Relaxed structures from a DFT study of Er on Zr's site in Pb2ZrTiO6 (R3m)

They can include metastable forms and reference structures, such as a clean host or a free molecule. Learned potentials proposed many of the starting structures, and made any amorphous part.

A periodic cell (ErO36Pb12Ti6Zr5, charge +1), relaxed in DD-RSH-CAM with forces of up to 0.13 eV/Å left:
60
Lattice="5.7339 -6.621 -4.7477 -2.867 8.2762 -4.7477 5.7339 6.621 4.7477" pbc="T T T"
O 4.145 2.327 -7.315
Pb 2.519 4.809 -7.195
Ti 2.925 1.615 -6.171
O 5.656 -1.602 -5.348
O 1.471 5.774 -5.335
O 2.695 3.284 -5.166
O 4.337 5.826 -5.175
O 7.198 5.938 -5.245
O 4.093 0.796 -5.058
Pb 5.895 3.116 -4.86
Pb 3.063 -1.704 -4.778
Pb 0.171 3.263 -4.78
Pb 8.24 8.165 -4.772
Zr 5.823 -0.06 -3.894
Zr 8.646 4.943 -3.906
Zr 2.935 4.932 -3.82
O 4.332 -0.934 -2.855
O 5.65 1.732 -2.857
O 6.995 4.109 -2.918
O 1.232 4.26 -2.902
O 2.61 6.836 -2.885
O 7.153 9.088 -2.876
O 7.316 -0.834 -2.817
O 8.4 6.652 -2.786
O 4.143 9.031 -2.738
Pb 3.158 1.608 -2.596
O 4.214 3.998 -2.642
Pb 0.134 6.381 -2.507
Pb 8.781 1.541 -2.406
Pb 5.974 6.609 -2.426
Ti 5.908 3.394 -1.572
Ti 8.533 -1.753 -1.484
Ti 2.813 -1.668 -1.474
Ti -0.025 3.275 -1.516
Ti 3 8.186 -1.449
O 2.606 9.939 -0.672
O 3.063 -0.091 -0.575
O 7.184 2.524 -0.592
O 10.043 2.506 -0.55
O 1.402 2.645 -0.633
O 5.77 4.971 -0.555
O 7.013 7.511 -0.555
O 1.284 7.592 -0.648
O 8.703 0.037 -0.538
O 4.344 12.418 -0.478
O 4.375 2.523 -0.433
O 4.17 7.399 -0.434
Pb 5.608 -0.277 -0.331
Pb 3.047 4.913 0.052
O 4.781 1.723 0.691
Er 2.567 1.623 0.808
Zr 8.419 1.611 0.9
Zr 5.855 6.61 0.926
O 8.699 3.368 1.898
O 4.296 5.79 1.908
O 7.339 5.751 1.931
O 5.715 8.399 1.884
O 4.287 10.695 1.908
O 2.999 3.47 2.013
Pb 5.603 3.401 2.298

A periodic cell (ErO36Pb12Ti6Zr5, charge -1), relaxed in DD-RSH-CAM:
60
Lattice="5.7339 -6.621 -4.7477 -2.867 8.2762 -4.7477 5.7339 6.621 4.7477" pbc="T T T"
O 4.067 2.333 -7.514
Ti 2.923 1.649 -6.227
O 5.702 -1.634 -5.356
O 1.452 5.791 -5.364
O 2.716 3.293 -5.287
O 4.332 5.799 -5.28
O 7.184 5.857 -5.31
O 4.188 0.794 -5.224
Pb 3.004 -1.636 -4.758
Pb 0.109 3.271 -4.795
Pb 5.804 3.277 -4.715
Pb 8.399 8.218 -4.71
Zr 5.799 -0.008 -3.871
Zr 2.901 4.974 -3.902
Zr 8.634 4.954 -3.878
O 4.305 -0.957 -2.919
O 7.285 -0.867 -2.859
O 5.721 1.75 -2.899
O 4.308 4.026 -2.877
O 7.016 4.119 -2.912
O 1.271 4.186 -2.933
O 2.73 6.706 -2.872
O 7.158 9.037 -2.904
O 1.624 9.111 -2.858
O 8.426 6.674 -2.836
O 4.231 9.019 -2.814
Pb 5.46 -3.298 -2.448
Pb 8.806 1.605 -2.44
Pb 3.031 1.754 -2.412
Pb 0.17 6.527 -2.43
Pb 5.874 6.655 -2.417
Pb 2.597 11.467 -2.443
Ti 2.791 -1.664 -1.496
Ti 8.547 -1.674 -1.487
Ti 0.008 3.316 -1.527
Ti 5.795 3.325 -1.488
Ti 2.893 8.275 -1.507
O 1.43 2.559 -0.692
O 3.01 -0.057 -0.626
O 8.677 0.019 -0.577
O 4.381 2.478 -0.626
O 7.169 2.514 -0.565
O 10.071 2.478 -0.579
O 5.701 4.963 -0.562
O 1.387 7.455 -0.596
O 7.068 7.472 -0.587
O 2.771 9.931 -0.553
O 4.217 7.433 -0.541
O 4.345 12.434 -0.499
Pb 5.533 0.019 -0.015
Pb 3.009 5.03 0.026
Er 2.742 1.65 0.881
Zr 8.502 1.636 0.862
Zr 5.823 6.613 0.884
O 5.7 8.4 1.832
O 8.715 3.38 1.874
O 3.054 3.536 1.927
O 7.313 5.733 1.88
O 4.242 5.868 1.869
O 4.314 10.691 1.906

A periodic cell (ErO36Pb12Ti6Zr5, net moment 1 μB), relaxed in DD-RSH-CAM with forces of up to 0.16 eV/Å left:
60
Lattice="5.7339 -6.621 -4.7477 -2.867 8.2762 -4.7477 5.7339 6.621 4.7477" pbc="T T T"
O 4.041 2.38 -7.543
Ti 2.945 1.645 -6.223
O 5.718 -1.62 -5.358
O 1.46 5.824 -5.359
O 2.736 3.312 -5.303
O 4.297 5.874 -5.282
O 7.184 5.873 -5.308
O 4.227 0.84 -5.231
Pb 2.782 8.068 -4.874
Pb 2.975 -1.678 -4.761
Pb 0.089 3.291 -4.771
Pb 5.811 3.25 -4.707
Pb 8.412 8.227 -4.689
Zr 5.782 -0.024 -3.908
Zr 2.917 4.945 -3.891
Zr 8.624 4.938 -3.856
O 4.287 -0.919 -2.913
O 7.304 -0.794 -2.856
O 5.738 1.745 -2.905
O 4.343 4.021 -2.889
O 7.029 4.132 -2.9
O 1.29 4.224 -2.926
O 2.775 6.716 -2.899
O 7.111 9.043 -2.894
O 4.081 9.089 -2.872
O 8.445 6.691 -2.837
O 1.583 9.098 -2.771
Pb 5.433 -3.389 -2.463
Pb 0.17 6.385 -2.479
Pb 8.681 1.499 -2.437
Pb 3.073 1.712 -2.429
Pb 5.938 6.615 -2.423
Ti 8.551 -1.699 -1.508
Ti 2.811 -1.633 -1.503
Ti -0.036 3.271 -1.519
Ti 5.783 3.33 -1.469
Ti 2.956 8.253 -1.448
O 1.409 2.563 -0.691
O 2.992 -0.044 -0.628
O 8.611 0.041 -0.584
O 4.362 2.503 -0.617
O 7.173 2.532 -0.576
O 10.056 2.501 -0.556
O 5.709 4.968 -0.554
O 1.439 7.487 -0.608
O 7.113 7.459 -0.578
O 4.313 12.437 -0.552
O 4.283 7.446 -0.533
O 2.849 9.933 -0.529
Pb 3.02 5 0.022
Er 2.709 1.695 0.826
Zr 8.463 1.633 0.858
Zr 5.829 6.642 0.887
O 5.709 8.431 1.833
O 8.692 3.384 1.871
O 2.994 3.561 1.921
O 7.291 5.712 1.885
O 4.251 5.873 1.876
O 4.383 10.787 1.903
Pb 5.615 3.363 2.4

A periodic cell (ErO36Pb12Ti6Zr5, charge +3), relaxed in DD-RSH-CAM with forces of up to 0.16 eV/Å left:
60
Lattice="5.7339 -6.621 -4.7477 -2.867 8.2762 -4.7477 5.7339 6.621 4.7477" pbc="T T T"
O 4.074 2.479 -7.476
Ti 2.943 1.689 -6.212
O 1.341 5.584 -5.456
O 5.558 -1.603 -5.364
O 4.327 5.72 -5.384
O 7.156 5.792 -5.357
O 4.123 0.764 -5.188
O 2.726 3.253 -5.186
Pb 3.118 -1.554 -5.024
Pb 0.142 3.458 -4.901
Pb 5.912 3.261 -4.844
Zr 5.888 -0.086 -3.917
Zr 2.895 5.026 -3.919
Zr 8.561 5.035 -3.852
O 5.601 1.658 -2.973
O 4.207 -1.088 -2.918
O 7.343 -1.064 -2.881
O 7.009 4.026 -2.897
O 1.2 4.217 -2.898
O 2.615 6.755 -2.923
Pb 3.241 1.851 -2.754
O 4.247 4.058 -2.844
O 8.374 6.747 -2.8
O 4.255 8.871 -2.78
O 7.112 9.167 -2.844
O 1.694 9.283 -2.822
O 1.484 10.665 -2.646
Pb 8.726 1.98 -2.537
Pb 0.194 6.516 -2.503
Pb 5.889 6.809 -2.473
Pb 5.708 -3.345 -2.446
Ti 2.947 -1.595 -1.583
Ti -0.012 3.327 -1.537
Ti 5.758 3.364 -1.492
Ti 8.55 -1.506 -1.42
Ti 2.971 8.299 -1.442
O 4.323 2.441 -0.733
O 7.03 2.352 -0.588
O 1.377 7.4 -0.602
O 3.041 -0.193 -0.514
O 8.586 -0.033 -0.484
O 1.221 2.59 -0.508
O 9.895 2.589 -0.48
O 5.666 4.902 -0.514
O 4.156 7.238 -0.453
O 7.025 7.497 -0.528
O 4.204 12.403 -0.507
O 2.827 9.775 -0.408
Pb 3.182 5.081 -0.292
Pb 5.74 0.196 -0.141
Pb 11.301 0.173 0.107
Er 2.77 1.602 0.632
Zr 8.451 1.738 0.868
Zr 5.801 6.752 0.865
O 4.303 5.307 1.846
O 7.969 3.359 1.939
O 5.522 8.392 1.944
O 4.16 10.713 2.005
O 7.069 5.735 2.058
Pb 5.883 3.917 2.473

A periodic cell (ErO36Pb12Ti6Zr5, charge +2, net moment 1 μB), relaxed in DD-RSH-CAM:
60
Lattice="5.7339 -6.621 -4.7477 -2.867 8.2762 -4.7477 5.7339 6.621 4.7477" pbc="T T T"
O 4.024 2.431 -7.52
Ti 2.933 1.704 -6.207
O 5.543 -1.615 -5.366
O 1.434 5.669 -5.402
O 4.329 5.697 -5.392
O 7.087 5.813 -5.326
O 4.166 0.788 -5.188
O 2.718 3.205 -5.14
Pb 3.067 -1.52 -4.922
Pb 0.185 3.421 -4.876
Pb 5.758 3.416 -4.697
Pb 8.404 8.306 -4.637
Zr 8.605 4.994 -3.972
Zr 5.837 -0.026 -3.921
Zr 2.887 5.106 -3.932
O 7.244 -1.116 -2.891
O 4.282 -1.004 -2.895
O 5.624 1.678 -2.882
O 7.009 4.09 -2.871
O 1.202 4.277 -2.927
O 8.42 6.685 -2.852
O 2.674 6.798 -2.916
O 4.246 4.041 -2.837
O 7.076 8.992 -2.839
O 4.077 9.098 -2.849
Pb 3.2 1.886 -2.746
O 1.413 9.13 -2.682
Pb 8.738 1.979 -2.558
Pb 5.646 -3.131 -2.498
Pb 0.157 6.483 -2.487
Pb 5.986 6.703 -2.445
O 1.026 10.332 -2.371
Ti 2.904 -1.635 -1.557
Ti -0.05 3.338 -1.55
Ti 8.599 -1.482 -1.443
Ti 5.761 3.384 -1.446
Ti 3.005 8.286 -1.444
O 4.377 2.434 -0.593
O 7.091 2.435 -0.564
O 1.29 2.654 -0.621
O 1.468 7.308 -0.575
O 3.023 -0.179 -0.545
O 8.522 -0.017 -0.496
O 9.968 2.494 -0.548
O 5.673 4.924 -0.494
O 4.226 7.308 -0.508
O 7.087 7.402 -0.533
O 4.311 12.369 -0.55
O 2.811 9.768 -0.41
Pb 5.778 0.252 -0.222
Pb 3.052 5.22 -0.206
Er 2.649 1.567 0.547
Zr 8.533 1.737 0.877
Zr 5.8 6.698 0.914
O 8.527 3.395 1.898
O 4.187 5.574 1.863
O 5.597 8.419 1.875
O 4.18 10.685 1.945
O 7.193 5.708 1.964
Pb 5.952 3.654 2.214

A periodic cell (ErO36Pb12Ti6Zr5, charge +3), relaxed in DD-RSH-CAM:
60
Lattice="5.7339 -6.621 -4.7477 -2.867 8.2762 -4.7477 5.7339 6.621 4.7477" pbc="T T T"
O 3.167 0.014 -7.514
O 3.908 2.56 -7.513
Ti 2.988 1.58 -6.206
O 4.418 5.552 -5.389
O 5.524 -1.696 -5.322
O 2.594 3.213 -5.26
O 7.256 6.078 -5.334
O 4.372 1.026 -5.166
O 1.516 5.879 -5.237
Pb 2.897 -1.68 -4.768
Pb 0.055 3.312 -4.848
Pb 5.745 3.257 -4.803
Pb 2.865 8.18 -4.815
Zr 5.812 -0.072 -3.904
Zr 2.921 4.798 -3.874
Zr 8.517 5.05 -3.877
O 6.48 1.792 -2.96
O 7.105 -1.139 -2.883
O 0.265 1.85 -2.903
O 4.322 3.651 -2.923
O 6.689 4.836 -2.885
O 3.658 6.503 -2.943
O 6.785 8.442 -2.949
O 4.032 9.28 -2.9
O 4.206 -0.724 -2.828
O 1.229 4.326 -2.834
O 1.532 8.602 -2.845
Pb 0.098 6.55 -2.488
Pb 5.683 -3.264 -2.447
Pb 2.896 1.465 -2.425
Pb 8.584 1.672 -2.239
Pb 5.717 6.664 -2.246
Ti 8.535 -1.729 -1.525
Ti 5.673 3.36 -1.465
Ti 2.836 8.384 -1.499
Ti 2.884 -1.696 -1.418
Ti 0.079 3.237 -1.448
O 8.27 0.11 -0.711
O 7.328 2.733 -0.652
O 4.523 7.653 -0.705
O 2.749 -0.103 -0.556
O 10.119 2.221 -0.582
O 4.529 2.3 -0.612
O 1.621 7.209 -0.607
O 7.198 7.198 -0.615
O 2.599 9.928 -0.595
O 1.434 2.622 -0.529
O 5.455 4.966 -0.521
O 4.385 12.261 -0.474
Pb 2.883 5.054 -0.074
Pb 11.434 -0.013 -0.011
Er 2.894 1.648 0.948
Zr 8.495 1.624 0.891
Zr 5.762 6.724 0.917
O 3.899 6.497 1.792
O 8.761 3.346 1.92
O 3.246 3.646 1.887
O 7.106 5.637 1.943
O 3.745 10.152 1.897
Pb 5.798 3.401 2.313

A periodic cell (ErO36Pb12Ti6Zr5, charge +1), relaxed in DD-RSH-CAM with forces of up to 0.19 eV/Å left:
60
Lattice="5.7339 -6.621 -4.7477 -2.867 8.2762 -4.7477 5.7339 6.621 4.7477" pbc="T T T"
Pb 2.872 1.645 -9.435
O 4.06 2.479 -7.508
Pb 2.749 4.938 -7.138
Ti 2.948 1.652 -6.21
O 5.509 -1.702 -5.354
O 2.661 3.273 -5.287
O 4.375 5.636 -5.314
O 1.46 5.838 -5.333
O 7.216 5.99 -5.31
O 4.323 0.971 -5.172
Pb 2.851 -1.611 -4.769
Pb 5.789 3.244 -4.743
Zr 5.77 -0.114 -3.916
Zr 8.505 4.967 -3.86
Zr 2.863 4.883 -3.839
O 6.488 1.637 -2.976
O 7.1 -1.165 -2.888
O 4.156 -0.734 -2.865
O 0.259 1.819 -2.914
O 4.299 3.809 -2.885
O 1.131 4.285 -2.898
O 6.878 4.299 -2.916
O 3.002 6.616 -2.904
O 7.111 8.919 -2.878
O 4.15 9.132 -2.909
O 8.706 6.633 -2.798
O 1.522 8.79 -2.848
Pb 0.148 6.67 -2.49
Pb 5.752 6.792 -2.46
Pb 2.9 1.507 -2.42
Pb 8.581 1.67 -2.242
Ti 2.834 -1.692 -1.463
Ti 8.506 -1.708 -1.488
Ti 0.048 3.258 -1.51
Ti 5.726 3.429 -1.481
Ti 2.847 8.299 -1.539
O 4.517 2.3 -0.686
O 7.342 2.68 -0.672
O 4.385 7.575 -0.655
O 2.751 -0.087 -0.589
O 8.34 0.064 -0.65
O 10.09 2.238 -0.64
O 1.417 2.634 -0.585
O 1.534 7.223 -0.636
O 7.186 7.346 -0.561
O 2.65 9.91 -0.625
O 5.556 4.918 -0.467
O 4.366 12.267 -0.505
Pb 5.737 9.912 -0.076
Pb 5.697 -0.044 -0.038
Pb 2.897 5.13 -0.038
Zr 5.765 6.736 0.849
Er 2.892 1.724 0.898
Zr 8.571 1.663 0.878
O 3.88 6.49 1.798
O 3.899 10.123 1.846
O 8.71 3.414 1.855
O 3.247 3.674 1.899
O 7.095 5.648 1.914
Pb 5.745 3.336 2.357

A periodic cell (ErO36Pb12Ti6Zr5, net moment 1 μB), relaxed in HSE06:
60
Lattice="5.7339 -6.621 -4.7477 -2.867 8.2762 -4.7477 5.7339 6.621 4.7477" pbc="T T T"
O 4.061 2.386 -7.542
Ti 2.946 1.649 -6.229
O 5.714 -1.619 -5.345
O 2.736 3.314 -5.296
O 1.461 5.827 -5.345
O 4.301 5.871 -5.272
O 7.189 5.87 -5.301
O 4.223 0.846 -5.217
Pb 2.777 8.078 -4.888
Pb 2.971 -1.674 -4.781
Pb 0.085 3.292 -4.79
Pb 5.819 3.249 -4.728
Pb 8.421 8.231 -4.719
Zr 5.779 -0.028 -3.907
Zr 2.918 4.945 -3.892
Zr 8.628 4.938 -3.86
O 4.281 -0.913 -2.898
O 7.301 -0.792 -2.851
O 5.736 1.745 -2.897
O 4.335 4.016 -2.877
O 7.026 4.143 -2.897
O 1.287 4.221 -2.92
O 2.772 6.715 -2.887
O 7.12 9.046 -2.885
O 4.079 9.097 -2.867
O 8.446 6.694 -2.835
O 1.601 9.107 -2.783
Pb 5.443 -3.394 -2.481
Pb 8.677 1.498 -2.457
Pb 3.067 1.708 -2.451
Pb 0.169 6.394 -2.493
Pb 5.935 6.612 -2.444
Ti 8.552 -1.701 -1.513
Ti 2.811 -1.636 -1.5
Ti -0.03 3.27 -1.511
Ti 5.777 3.328 -1.471
Ti 2.943 8.255 -1.449
O 1.421 2.564 -0.677
O 2.987 -0.044 -0.617
O 8.618 0.043 -0.577
O 4.36 2.498 -0.607
O 7.178 2.539 -0.573
O 1.418 7.495 -0.598
O 7.108 7.46 -0.575
O 10.058 2.502 -0.537
O 5.699 4.972 -0.549
O 4.276 7.442 -0.525
O 2.841 9.932 -0.518
O 4.313 12.431 -0.541
Pb 3.01 4.991 -0.003
Er 2.738 1.685 0.829
Zr 8.476 1.632 0.851
Zr 5.825 6.643 0.881
O 5.706 8.429 1.841
O 8.697 3.381 1.873
O 2.996 3.546 1.922
O 7.284 5.704 1.884
O 4.252 5.863 1.883
O 4.376 10.78 1.916
Pb 5.616 3.364 2.367
